Computed values

| crystal | space group | case | theory | remark | result | lab value |
|---|---|---|---|---|---|---|
| UV2 | Fd-3m | Lu_U defect, 1/8 substitution | r2SCAN+rVV10 | - | density of states within about 0.4 eV of the Fermi level 1.601 states/eV per atom | - |
| Hf3Fe2Cu | P4/mmm | - | hybrid DFT (HSE06) | - | calculated band gap 0.00 eV | - |
| TaRh4Al5 | P4/mmm | (110) facet, t_film = 8.3 Å | SG4 | - | work function 4.61 eV | - |
| Zn2HfO4 | Imma | V_O[0] defect (next to 2 Hf and 2 Zn), 28-atom simulation cell, with respect to the elemental phases | hybrid DFT (HSE06) | doubtful: it includes the strain energy of another functional's geometry | formation energy 5.57 eV | - |
| TiPt2S2Se4 | P-3m1 | - | optB88-vdW | - | density of states within about 0.4 eV of the Fermi level 0.356 states/eV per atom | - |
| Zr2ZnAl | I4/mmm | (100) surface, 6.4 Å film | DFT (r2SCAN) | - | density of states within about 0.2 eV of the Fermi level 0.954 states/eV per atom | - |
| In4NAs2Sb | R3m | - | DFT (r2SCAN) | - | lattice constant a 4.196 Å; lattice constant c 41.81 Å | - |
| TaPt | Pmma | (001) facet, t_film = 5.0 Å | rev-vdW-DF2 | doubtful: it includes the strain energy of another functional's geometry | surface energy 2.67 J/m2 | - |
| In3PAs2 | Cm | - | hybrid DFT (HSE06) | - | calculated widest gap near the Fermi level 0.697 eV; calculated gap between filled and empty levels 0.697 eV | In3PAs2 (alloy, F-43m): band gap = 0.7 eV (0 K, transmission edge and photoluminescence) |
| titanium(II) chloride (TiCl2) | Fmm2 | two-dimensional structure, number of layers: 1 | HSE06+D3 | - | ionization energy 4.46 eV | - |
| Cs2Cu3SnF12 | R-3m | - | DFT (r2SCAN) | not the ground state | lattice constant a 7.099 Å; lattice constant c 20.41 Å | a = 7.132, c = 20.367 Å (rhombohedral kagome, 300 K, hexagonal setting, synchrotron X-ray powder diffraction) |
| Y2PdAu3Al4 | P-4m2 | - | r2SCAN+rVV10 | - | density of states within about 0.4 eV of the Fermi level 0.441 states/eV per atom | - |
| beta-gallium sesquiselenide | - | Ni_Ga defect (site 2 of 2), 1/12 substitution | hybrid DFT (HSE06) | - | calculated gap between filled and empty levels 0.556 eV; net spin moment of the cell 3 μB; largest spin moment on one atom 1.585 μB | - |
| Hf2ZrNbN4 | P4/mmm | Nb_Zr[0] defect, 32 atoms per supercell | DFT (r2SCAN) | - | density of states within about 0.4 eV of the Fermi level 0.375 states/eV per atom | - |
| Ca2MnGaO5 | Cm | P substituting for O (next to 1 Ga), 1 in 20 | DFT (LDA) | doubtful: it includes the strain energy of another functional's geometry | substitution energy 5.15 eV | - |
| Ag3ZnIn8 | Pm-3m | (111) facet, t_film = 3.8 Å | r2SCAN+D4 | - | surface energy 0.63 J/m2 | - |
| stannic sulfide (SnS2) | R-3m | Cr_Sn defect (site 1 of 2), 1/12 substitution | hybrid DFT (HSE06) | doubtful: it includes the strain energy of another functional's geometry | substitution energy 0.05 eV | - |
| zirconium(IV) pyrophosphate (ZrP2O7) | Pnnm | (001) facet, t_film = 5.4 Å | DFT (PBEsol) | - | electron affinity 4.79 eV | - |
| NbCuAl | I4mm | - | DFT (PBEsol) | without LO-TO splitting | highest zone-center phonon frequency 319 cm-1 | - |
| Ti5Mn4Fe | P4/mmm | - | PET-OMat-S (machine-learned potential) | - | volume 13.2 Å³/atom | - |
| Zr4AuN3 | P63/mmc | V_Au[0] defect, 48 atoms per supercell | DFT (LDA) | - | density of states within about 0.4 eV of the Fermi level 0.452 states/eV per atom | - |
| zinc-blende CdSe | F-43m | Sn substituting for Cd, 1 in 16 | r2SCAN+rVV10 | - | substitution energy 1.49 eV | - |
| Au2Zn3 | P-3m1 | - | MVS | - | density of states within about 0.4 eV of the Fermi level 0.326 states/eV per atom | - |
| 21R-carborundum | R3m | Se_Si defect (site 1 of 7), 3.57% Se doping | hybrid DFT (HSE06) | - | calculated gap between filled and empty levels 0.000 eV | - |